Benchmark for apatite-type Pb5(AsO4)3Cl

Volume: experiment: 15.95 Å³/atom (diffraction) | calculated: DFT (r2SCAN) 16.23 Å³/atom; r²SCAN+rVV10 15.86 Å³/atom
Density: experiment: 7.28 g/cm³ (mimetite, measured specific gravity); 7.1 g/cm³ (mimetite, specific gravity) | calculated: r²SCAN+rVV10 7.42 g/cm³; DFT (r2SCAN) 7.25 g/cm³